Computed values

magnesium sulfide (MgS) (space group #186)
functional: PET-OMAD-S+D3(BJ) (machine-learned potential)
volume: 21.9 Å³/atom
lab value: MgS (Fm-3m): volume = 17.61 Å³/atom (diffraction)

TiVSi2 (space group Immm)
functional: GGA-PBEsol
lattice constant a: 3.416 Å
lattice constant b: 4.224 Å
lattice constant c: 7.436 Å
density: 4.797 g/cm³
mean distance to the nearest neighbour: 2.518 Å